Simulation summary

compound	symmetry	system	measured	theory	remark	result
zirconium digermanide (ZrGe2)	#70	-	ZrGe2 (oC12 (ZrSi2), Cmcm): band gap = 0 eV (a metal, no gap)	HSE06	-	computed E_g 0.00 eV
Al2CuAgO4	#187	-3.6% equibiaxial strain in (0001), other strain components zero	-	PBEsol	-	ε(0) 10.6
VTa5	#65	-	-	PBEsol	-	elastic Debye temperature θ_D 260.1 K
GaZnBa	#187	-	-	HSE06	-	DOS within ~0.2 eV of E_F 0.747 states/eV per atom; ⟨v_F⟩ 4.328 10⁵ m/s; shear modulus (VRH average) 11.64 GPa; modulus of elasticity (Hill average) 31.16 GPa; C11 48.06 GPa; C12 31.85 GPa
CdRb2F2Cl2	#139	at 4.5 gigapascals	-	r2SCAN	-	average volume per atom 21.3 A^3/atom
ZnK2Cs2P2	#166	-0.75% equibiaxial strain in (11-20)	-	HSEsol	-	computed minimum direct band gap 1.835 eV
Ti2S3Te	P3m1	-	-	HSE06+D3(BJ)	-	average volume per atom 19.5 A^3/atom
magnesium telluride (MgTe)	#136	at 2 gigapascals	MgTe (F-43m) at ambient pressure: band gap = 3.5 eV (quoted in the Experimental column of Table 1)	HSE06	-	computed minimum direct band gap 3.467 eV
Mg4Se3O	P-43m	-	-	r2SCAN	-	lowest zone-center optical phonon frequency (negative if imaginary) 87.45 1/cm
PbSn3Mo2	#42	-	-	BEEF-vdW	-	DOS within ~0.2 eV of E_F 0.536 states/eV per atom
SrInN	P4/nmm	-	-	WC	doubtful: it includes the strain energy of another functional's geometry	heat of formation -0.55 eV/atom
Zn6HfO8	Fm-3m	-	-	r²SCAN+D3(BJ)	-	computed E_g 1.90 eV
Zn4Cu6VTa	#139	-	-	r2SCAN	-	DOS within ~0.4 eV of E_F 0.461 states/eV per atom; maximum phonon frequency at Γ (simulation cell) 275.9 1/cm
tin dioxide (SnO2)	#137	-	SnO2 (tetragonal, P42/mnm): band gap = 3.6 eV	DSH	-	computed E_g 3.46 eV
ordered SiS0.5Te0.5Se	#8	-	-	DD-RSH-CAM	-	computed minimum direct band gap 3.050 eV
CdHfNAs	#166	-	-	PBEsol	-	volumetric mass density 8.904 g/cm^3; avg. NN distance r_NN 2.464 Å; a 3.507 Å; c 39.91 Å; avg. NN distance at the Hf site (4 neighbors) 2.106 Å
AlV4C2P	#187	-	-	PBEsol	-	average volume per atom 11.3 A^3/atom
AcCsS2	#194	-	-	r2SCAN	-	heat of formation -2.20 eV/atom
ordered In0.5Ga2.5Te2	#8	-	-	r2SCAN	-	volumetric mass density 6.242 g/cm^3; avg. NN distance r_NN 2.896 Å; a 17.55 Å; unit-cell parameter b 4.139 Å; c 7.202 Å; angle between the a and c axes of the conventional cell 97.89 degrees
Au6PdHg	#139	-	-	PET-MAD-S 1.6 (machine-learned potential)	-	average volume per atom 17.7 A^3/atom
ordered Hg0.25Mg0.5Zn0.25Se0.25Te0.75	#38	-	-	PET-MAD-S 1.6 (machine-learned potential)	-	lowest zone-center optical phonon frequency (negative if imaginary) 24.86 1/cm
InSr2O3Cl	#129	constrained to the Ba2InO3Cl lattice	-	HSE06	-	computed minimum direct band gap 4.057 eV
KBa2SbO5	Immm	-	-	r2SCAN	-	heat of formation -2.31 eV/atom
Zn5Al2S8	I-4m2	-	-	PET-OMat-S (machine-learned potential)	-	average volume per atom 20.6 A^3/atom